Computed values

crystal, space group, theory, cell volume per atom [Å^3/atom], measured
Mg2Ir5SiB2, P4/mbm, r²SCAN, 13, volume = 12.56 Å³/atom (diffraction)
ScHfTi, P-6m2, r²SCAN, 21, -
Y4CSe, P2/m, r²SCAN, 26, -
C6H10INO2, P-1, r2SCAN+rVV10, 10, "volume = 10.57 Å³/atom (293 K, diffraction)"
ScHf2Fe4Si4, C2/m, r²SCAN, 15, -
MnInF3, Ama2, r2SCAN+U, 19, -
Pb2UO2(TeO3)3, P21/c, r²SCAN, 16, volume = 15.95 Å³/atom (diffraction)
TiVF6, R-3, r2SCAN+U, 14, -
ZnCr2O6, C2/m, r2SCAN+U, 12, -
LiLaSb2, P4/nmm, r2SCAN+rVV10, 26, -
La4NiBr5, Immm, r2SCAN+rVV10, 30, -
Sr2RhPd3In4, P-4m2, r²SCAN, 23, -
normal spinel magnesium orthostannate, Fd-3m, r²SCAN, 11, -
ordered BaSe0.25S0.75, P2/m, r2SCAN+rVV10, 33, -
Rb3TlAc2O6, C2/m, r²SCAN, 20, -
NaCr2AmO8, I-4m2, r²SCAN, 14, -
MgP, P42/mnm, r²SCAN, 23, -
Tl2Mn2TiSe4, C2/m, r²SCAN, 24, -
FrK2VO4, I-42m, r2SCAN+U, 20, -
Y3Rh9Sn3Ge2, P-62m, r²SCAN, 17, -
CuInF5, C2/c, r2SCAN+U, 13, -
VRh3, Pmmn, r²SCAN, 13, VRh3 (Pm-3m): volume = 13.66 Å³/atom (diffraction)
GdYB8, Cmmm, r²SCAN, 10, -
Ti3PdZn4, Pmmn, r²SCAN, 15, -